Crystal & Space group & measured & Method & Result \\
\hline
RbAuO$_{2}$ & No. 63 & volume 20.89 Å³/atom (diffraction) & r²SCAN & atomic volume 21.6 A^3/atom \\
ordered Sr$_{1.25}$Ca$_{0.75}$Nb$_{2}$SiO$_{7}$ & No. 1 & - & DD-RSH-CAM with spin-orbit coupling & theoretical minimum direct energy gap less the fundamental gap with the dielectric-dependent range-separated hybrid DD-RSH-CAM 0.05 eV \\